With SevenNet-0 (machine-learned potential), we obtain for a H_{i}⁰ center in ordered Mg0.75Cd0.125Zn0.125O (Cmmm, #65) (32-atom cell, μi = μi(pure element)) a formation energy E_f of 2.08 eV.
Calculations on MoVPt2Se8 (P2) with MS2 (remark: doubtful) yield a density of electronic states g(E) within roughly 0.4 eV on either side of the Fermi level of 0.316 states/eV per atom, an electron spin polarization in an energy window around EF of -26.11 % and a largest on-site spin moment of 1.463 μB.
Calculations on a La_{Hf} center in cubic hafnium pyrovanadate (Pa-3, #205) (1 in every 4 substituted) with DFT (PBEsol) yield a total spin magnetic moment of the cell of 1 μB and a largest on-site spin moment of 0.047 μB.
Calculations on the (100) surface of MgAg2TiS4 (I-4) (14.1 Å film) with DFT-LDA yield an electron affinity χ of 4.93 eV.
Calculations on Ti3In (Pm-3m) with HSE03 (remark: doubtful) yield an average Fermi velocity of 2.485 10⁵ m/s.
In the lab, Mo2Se3Te (alloy, P63/mmc) shows an optical gap of 1.42 eV (1 layer, photoluminescence peak). Calculations on a sheet of Mo2Se3Te (Pm) (1 layer) with HSEsol yield a theoretical min. direct gap of 0.489 eV.
Calculations on Fe2PdNi (I4/mmm, #139) with DFT-LDA yield a total magnetic moment per atom of 1.57 Bohr magnetons per atom.
With HSE06 hybrid DFT, we obtain for CsRbNbVN4 (F-43m, #216) a formation energy from the elements of -0.86 eV atom⁻¹.
Calculations on a V_{Se}⁰ center (next to 2 Cd and 2 Zn) in ordered Cd0.75Zn0.25S0.25Se0.75 (Amm2, #38) (32-atom cell, μi = μi(pure element)) with r²SCAN+D3(BJ)-ATM yield a formation energy E_f of 3.44 eV.
Calculations on Rb2AgFeF6 (Fm-3m) with B1WC (remark: not the ground state) yield a theoretical largest eigenvalue gap in the neighborhood of the Fermi level of 2.652 eV, a theoretical HOMO-LUMO gap of 2.652 eV and a largest on-site spin moment of 4.250 μB.
Experimentally, bulk ZnGeN2 (orthorhombic, Pna21) has a band gap of 3.3 eV (direct). Calculations on orthorhombic zinc germanium nitride(010) surface (Pna21, #33) (6.4 Å slab) with vdW-DF-cx yield a theoretical min. direct gap of 1.820 eV.
With r²SCAN+SOC, we obtain for the (110) surface of Zr2Ag3 (I4/mmm) (4.7 Å film) (remark: doubtful: it includes the strain energy of another functional's geometry) a surface energy γ of 1.44 J/m2.
With DFT (PBEsol), we obtain for ZrCoGa2 (Cmcm, #63) a volume of 14.9 Å³/atom.
With HSE06 hybrid DFT, we obtain for Sc2PdGa3 (P63/mmc) a density of electronic states g(E) within roughly 0.4 eV on either side of the Fermi level of 0.594 states/eV per atom.
Calculations on ordered Ta2CSe1.5S0.5 (Pm, #6) with r²SCAN+D3(BJ) yield a formation energy from the elements of -0.98 eV atom⁻¹.
With mBEEF, we obtain for β-MoGe2 (I4/mmm) a density of electronic states g(E) within roughly 0.4 eV on either side of the Fermi level of 0.200 states/eV per atom.